Simulation summary

[SevenNet-l3i5+D3(BJ) (machine-learned potential)] WS2 (P6_3/mmc), under biaxial strain of +1.5% in the (0001) plane: cell volume per atom = 17.9 A^3/atom [experimental value: unstrained WS2 (P63/mmc): volume = 17.68 Å³/atom (diffraction)]
[PBE+U] RbCoCrF6 (C2/m): theoretical E_CBM − E_VBM over the mesh k-points only (may exceed the true Eg, taken as 0 if below 0.1 eV) = 2.69 eV
[PBEsol] Pb2ZrHfO6 (Pmm2): electron band mass = 0.32 m0
[r2SCAN] HfZrNb2O8 (Pmm2) (remark: doubtful: it includes the strain energy of another functional's geometry): formation energy from the elements = -3.13 eV atom⁻¹
[rigid-ion Morse (force field)] SnSi2O6 (C222), ε_[010] = +2%, uniaxial: energy relative to the unstrained structure = 1.461 meV/atom, applied uniaxial stress (σ > 0 for tension) = 1.422 GPa
[MACE-MPA-0+D3(BJ) (machine-learned potential)] KYBiTaO6 (P4mm): formation energy from the elements = -2.58 eV atom⁻¹
[PBE+D3(BJ)] Mg2PCl (R3m): theoretical E_gap = 0.29 eV
[BLYP+D3(BJ)] In2O3 (R-3), +1.8% shear deformation between [0001] and [11-20]: electron band mass = 0.14 m0 [experimental value: unstrained In2O3 (cubic, Ia-3): electron mass = 0.3 m_e]
[revPBE] CoFe (R-3m): theoretical E_gap = 0.00 eV [experimental value: CoFe (phase not stated): band gap = 0 eV (metallic, no gap)]
[PBEsol] ordered Si0.1Ge0.9 (Imm2), under biaxial strain of -1% in the (100) plane: longest Si bond length in the first coordination shell = 2.418 Å, strain component in the direction normal to (100) = 0.499 %
[HSE06@PBE] ζ-Nb2O5: theoretical E_gap = 4.55 eV [experimental value: Nb2O5 (phase not stated): band gap = 3.4 eV (approximate)]
[PBE] LiNiO2 (C2/m), under biaxial strain of +1.5% in the (100) plane: theoretical E_gap = 0.00 eV [experimental value: unstrained LiNiO2 (R-3m): band gap = 0.4 eV (powder)]
[PBE0] YInAl2N4 (C2/m): theoretical E_gap = 3.81 eV
[PET-OMAD-S (machine-learned potential)] Ti3Al (P6_3/mmc), ε_[0001] = +0.5%, uniaxial: cell volume per atom = 16.2 A^3/atom [experimental value: unstrained Ti3Al (P63/mmc): volume = 16.72 Å³/atom (300 K, diffraction)]
[PBE] wurtzite Si0.5Ge0.5 (P6_3mc): cell volume per atom = 21.9 A^3/atom
[PBE] ZnO (P4_2/mnm), ε_[001] = -1%, uniaxial: average strain perpendicular to the loading direction = 0.432 %
[MACE-MPA-0 (machine-learned potential)] MnFePd3Ni3 (P4mm) (remark: without LO-TO splitting): highest-frequency Γ mode without LO–TO splitting = 236 cm-1
[LDA] AuCu2 (P-3m1) (remark: without LO-TO splitting): highest-frequency Γ mode without LO–TO splitting = 247 cm-1
[RPBE] In2Mn2N3Cl3 (P-6m2): electronic DOS in a window of about ±0.2 eV centered on the Fermi energy = 0.167 states/eV per atom, spin polarisation near the Fermi level = 65.15 %, highest spin moment of any atom = 4.042 μB
[r2SCAN] ScAlN2 (R-3m): cell volume per atom = 9.9 A^3/atom
[vdW-DF] GeWSe4 (P2/m), on the lattice of SnWSe4: electronic DOS in a window of about ±0.2 eV centered on the Fermi energy = 0.352 states/eV per atom
[MS2] NbMo (Pm-3m): electronic DOS in a window of about ±0.2 eV centered on the Fermi energy = 0.572 states/eV per atom, mean Fermi speed = 8.558 10⁵ m/s, Voigt–Reuss–Hill shear modulus = 86.56 GPa, polycrystalline Young's modulus (Hill) = 230.3 GPa, stiffness matrix element C11 = 395.3 GPa, stiffness matrix element C12 = 141.9 GPa
[RPBE] Ba2ZrSnO6 (P4/mmm): theoretical lowest direct band-gap energy E_dir = 2.369 eV [experimental value: BaZr0.5Sn0.5O3 (alloy, Pm-3m): band gap = 4.2 eV (UV-vis diffuse reflectance at room temperature)]
[LAK] Sr2PbTiO6 (P4mm): hole effective mass mh* harmonically averaged over directions = 1.520 m0
[PET-OMat-S (machine-learned potential)] Sb2Ga2PAs3 (Pm) (remark: without LO-TO splitting): highest-frequency Γ mode without LO–TO splitting = 350 cm-1
[r2SCAN] WMoO6, sheet, -1% biaxial strain in its plane (remark: doubtful): VBM depth below vacuum = 9.11 eV
[PBE] PdNiGeSi (Pmm2), 1.5 GPa: cell volume per atom = 13.9 A^3/atom
[LDA] Fe3CoB2 (Fmm2): electronic DOS in a window of about ±0.2 eV centered on the Fermi energy = 0.787 states/eV per atom, spin polarisation near the Fermi level = -1.33 %, highest spin moment of any atom = 1.604 μB
[PBE] HgAs2O6 (P-31m), under biaxial strain of +2.25% in the (0001) plane: cell volume per atom = 12.5 A^3/atom [experimental value: unstrained HgAs2O6 (P-31m): volume = 11.28 Å³/atom (293 K, diffraction)]
[PET-OMAD-S (machine-learned potential)] TlGaTe2, 2D slab (remark: without LO-TO splitting): highest-frequency Γ mode without LO–TO splitting = 223 cm-1
[revTPSS] Ti2SiGe (C2/m): cell volume per atom = 14.8 A^3/atom
[rev-vdW-DF2] FePSe3 (R-3) (remark: doubtful: it relaxed to a cell whose proportions differ from the given one's by over 8%): formation energy from the elements = -0.17 eV atom⁻¹